- rhombohedral Ti₂CrMnO₆ (R3): PET-OMat-S (machine-learned potential) (remark: not the ground state; without LO-TO splitting) ω_max(Γ) 649 cm-1
- cubic Ti₄CdMgO₈ (F4̄3m): MACE-MPA-0 (machine-learned potential) (remark: without LO-TO splitting) ω_max(Γ) 607 cm-1
- vacancy-ordered double perovskite cesium hexaiodostannate(IV), -1% [001] uniaxial strain: PET-OMAD-S (machine-learned potential) (remark: without LO-TO splitting) ω_max(Γ) 161 cm-1
- orthorhombic NiPd₃FeMn₃ (Imm2): PET-OMat-S (machine-learned potential) (remark: not the ground state; without LO-TO splitting) ω_max(Γ) 238 cm-1
- orthorhombic SnGeSi₂O₈ (Cmm2): rigid-ion Morse (force field) (remark: without LO-TO splitting) ω_max(Γ) 985 cm-1
- PbTiO3 (R3m): MACE-MPA-0 (machine-learned potential) (remark: without LO-TO splitting) ω_max(Γ) 571 cm-1; vs measured: PbTiO3 (tetragonal perovskite, P4mm): highest zone-centre phonon 626.8 cm⁻¹ (ceramic, 300 K, unpolarised Raman)
- 2H-tungsten(IV) selenide (P6₃/mmc), +3% biaxial (0001) strain at constant perpendicular cell length: GFN1-xTB (tight binding) (remark: without LO-TO splitting) ω_max(Γ) 298 cm-1; vs measured: unstrained WSe2 (P63/mmc): highest zone-centre phonon 310 cm⁻¹ (resonant Raman scattering)
- trigonal AlNO₄ (P3₂21): DFT (PBEsol) (remark: without LO-TO splitting) ω_max(Γ) 1047 cm-1
- MoWS₄, freestanding sheet, uniaxially strained by +3.2% along a shortest lattice vector, transverse dimensions unchanged: GFN1-xTB (tight binding) (remark: without LO-TO splitting) ω_max(Γ) 423 cm-1
- hexagonal MoWS₂Se₂ (P6̄m2), at 8 GPa: PBE+D3(BJ) (remark: without LO-TO splitting) ω_max(Γ) 474 cm-1
- rhombohedral ZnCdTe₂ (R3m), -3.6% biaxial (0001) strain at constant perpendicular cell length: PET-OMat-S (machine-learned potential) (remark: without LO-TO splitting) ω_max(Γ) 181 cm-1
- Pt3Li3ZnSn (Pmm2): PET-OMat-S (machine-learned potential) (remark: without LO-TO splitting) ω_max(Γ) 437 cm-1